| Crystal | Symmetry | experiment | Method | Remark | Result |
|---|---|---|---|---|---|
| hexagonal BaTiSi3O9 (0001) on cubic Ge (111) | - | - | r²SCAN+rVV10 | - | W_sep 2.64 J/m^2; minimum atom–atom distance between film and substrate 1.80 Å; interface dipole 2.36 eV |
| R-3 CaSnF6(01-12) on R-3 CaPtF6(01-12) | - | - | r²SCAN+rVV10 with HSE06 band edges | - | valence-band offset (film minus the substrate) -2.26 eV; conduction-band offset (film minus the substrate) 1.07 eV |
| cubic Nb (111) on monoclinic Ga4GeO8 (20-1) | - | - | r²SCAN+rVV10 | this method failed a lab check: work of separation | W_sep 1.71 J/m^2 |
| cubic LiCl (100) covered by orthorhombic GeAsSe (001) | - | - | r²SCAN+rVV10 with HSE06 band edges | - | valence-band offset (film minus the substrate) 1.67 eV; conduction-band offset (film minus the substrate) -3.94 eV |
| rhombohedral NaTmS2 (10-14) covered by orthorhombic InGaN2 (100) [wurtzite (11-20)] | - | - | r²SCAN+rVV10 with HSE06 band edges | 4f levels left out | valence-band offset (film minus the substrate) 0.660 eV; conduction-band offset (film minus the substrate) -0.913 eV |
| orthorhombic GeS (100) on tetragonal Tb2O2Te (101) | - | - | r²SCAN+rVV10 | - | W_sep 0.778 J/m^2; minimum atom–atom distance between film and substrate 1.87 Å; interface dipole 1.43 eV |
| CdSe/Cd0.3125Mg0.6875S0.9375Se0.0625 heterojunction, strained to Zn0.375Cd0.625Se (110) | - | - | HSE06 + spin-orbit coupling | - | conduction-band offset (second layer minus the first layer) 0.705 eV; valence-band offset (first layer minus the second layer) 0.940 eV; calculated Eg(first layer) 1.33 eV; calculated Eg(second layer) 2.97 eV |
| scandium(III) oxide (Sc2O3) | R-3c, no. 167 | Sc2O3 (Ia-3): Young's modulus 227.6 GPa (sonic resonance); Sc2O3 (cubic, Ia-3): shear modulus 90 GPa (293 K) | r²SCAN | - | elastic shear modulus 89 GPa; Young's modulus 231 GPa |